compound & symmetry & case & expt. & functional & remark & result \\
\hline
Na2NiTiO4 & P2/m & - & - & PBEsol+U & - & max. atomic spin moment m$_s$ 1.740 Bohr magnetons \\
strontium scandium manganese oxide (Sr$_4$ScMn$_2$O$_9$) & #42 & - & - & r²SCAN & - & max. atomic spin moment m$_s$ 3.350 Bohr magnetons \\
calcium iron manganese oxide (CaFe$_2$Mn$_2$O$_8$) & #12 & - & - & r²SCAN & - & max. atomic spin moment m$_s$ 4.060 Bohr magnetons \\
calcium manganese sulfide (CaMnS$_3$) & #186 & - & - & r²SCAN & - & max. atomic spin moment m$_s$ 3.071 Bohr magnetons \\
iron selenide (FeSe$_2$) & #194 & - & - & HSE06 & - & max. atomic spin moment m$_s$ 2.719 Bohr magnetons \\
zinc nickel oxide (Zn$_2$NiO$_3$) & #164 & (0001) biaxial strain, ε = -2% & - & LDA & - & max. atomic spin moment m$_s$ 1.477 Bohr magnetons \\
CrTaTe4 & P2/m, No. 10 & ferromagnetic (100) planes stacked antiferromagnetically & - & HSE06 & - & max. atomic spin moment m$_s$ 3.287 Bohr magnetons \\
cesium hexachlororuthenate(IV) & No. 225 & under uniaxial strain of +1.5% in the [001] direction & - & TPSS & - & max. atomic spin moment m$_s$ 1.285 Bohr magnetons \\
iron aluminum oxide (FeAl$_2$O$_4$) & #227 & ε = +2% along [110], all other strain components zero & - & PBE & - & max. atomic spin moment m$_s$ 3.490 Bohr magnetons; energy relative to the unstrained structure 3.628 meV per atom; applied uniaxial stress (σ > 0 for tension) 6.011 GPa \\
lithium iron palladium oxide (Li$_3$Fe$_3$PdO$_8$) & #166 & - & - & rSCAN & - & max. atomic spin moment m$_s$ 4.082 Bohr magnetons \\
gadolinium platinum silicide (GdPt$_2$Si) & #62 & - & - & PBE+U & - & max. atomic spin moment m$_s$ 6.910 Bohr magnetons \\
iron sulfide (Fe$_3$S$_4$) & #216 & - & Fe3S4 (Fd-3m): ordered moment = 3 μB (for Fe, 10 K, neutron powder diffraction) & r²SCAN & - & max. atomic spin moment m$_s$ 1.640 Bohr magnetons \\
sodium nickel vanadium oxide (Na$_2$NiV$_3$O$_{10}$) & #6 & - & - & r²SCAN & - & max. atomic spin moment m$_s$ 1.750 Bohr magnetons \\
manganese aluminum telluride (MnAl$_2$Te$_4$) & #42 & (001) biaxial strain, ε = -1.6% & - & PBE & - & max. atomic spin moment m$_s$ 4.577 Bohr magnetons \\
manganese zirconium titanium oxide (Mn$_2$ZrTiO$_6$) & #146 & biaxially strained by +3.6% in the (0001) plane, cell otherwise fixed & - & HSE06 & not the ground state & max. atomic spin moment m$_s$ 4.581 Bohr magnetons \\
BiSbCr$_2$O$_6$ & #146 & - & - & PBE & - & max. atomic spin moment m$_s$ 2.472 Bohr magnetons \\
lanthanum nickel cobalt oxide (La$_4$NiCo$_2$O$_{10}$) & #139 & - & - & r²SCAN & - & max. atomic spin moment m$_s$ 1.420 Bohr magnetons \\
Li2Cr3SbO8 & R-3m & - & - & r²SCAN & - & max. atomic spin moment m$_s$ 2.910 Bohr magnetons \\
cesium manganese tungsten oxide (CsMnW$_2$O$_8$) & #2 & - & - & PBE+U & - & max. atomic spin moment m$_s$ 3.830 Bohr magnetons \\
cadmium manganese selenide (CdMn$_3$Se$_4$) & #164 & external pressure of 1.5 GPa & - & MS2 & - & max. atomic spin moment m$_s$ 4.294 Bohr magnetons \\
lead manganese chloride (PbMnCl$_6$) & #51 & - & - & rVV10 & - & max. atomic spin moment m$_s$ 3.589 Bohr magnetons \\
Fe$_3$PtCo intermetallic & #99 & - & - & PBEsol & - & max. atomic spin moment m$_s$ 2.978 Bohr magnetons \\
potassium titanium chromium oxide (K$_2$Ti$_7$Cr$_2$O$_{19}$) & #12 & - & - & r²SCAN & - & max. atomic spin moment m$_s$ 2.180 Bohr magnetons \\
sodium copper iron fluoride (Na$_4$Cu$_3$FeF$_{12}$) & #38 & - & - & r²SCAN & - & max. atomic spin moment m$_s$ 4.230 Bohr magnetons \\
spinel HgCr$_2$S$_4$ & - & - & ordered moment = 2.71 μB (for Cr, 4.2 K) & HSE06 & - & max. atomic spin moment m$_s$ 3.102 Bohr magnetons \\
calcium iridium chromium oxide (Ca$_2$IrCrO$_6$) & #2 & - & - & PBE+U & - & max. atomic spin moment m$_s$ 2.900 Bohr magnetons \\
LiTiV2O6 & Cm & -1.6% biaxial strain in the (100) plane & - & PBE+U & - & max. atomic spin moment m$_s$ 1.503 Bohr magnetons \\
RbMnSn3O8 & Cm & - & - & PBE+U & - & max. atomic spin moment m$_s$ 3.900 Bohr magnetons \\
potassium manganese fluoride (K$_3$MnF$_7$) & #127 & - & - & PBE+U & - & max. atomic spin moment m$_s$ 2.960 Bohr magnetons \\
iron zinc oxide (FeZnO$_2$) & #12 & - & - & LDA & not the ground state & max. atomic spin moment m$_s$ 3.370 Bohr magnetons \\
lithium iron fluoride (LiFe$_3$F$_7$) & #15 & - & - & r²SCAN & - & max. atomic spin moment m$_s$ 3.710 Bohr magnetons \\
lanthanum palladium nickel oxide (La$_4$PdNiO$_8$) & #12 & external pressure of 1.5 GPa & - & HSE06 & not the ground state & max. atomic spin moment m$_s$ 1.660 Bohr magnetons \\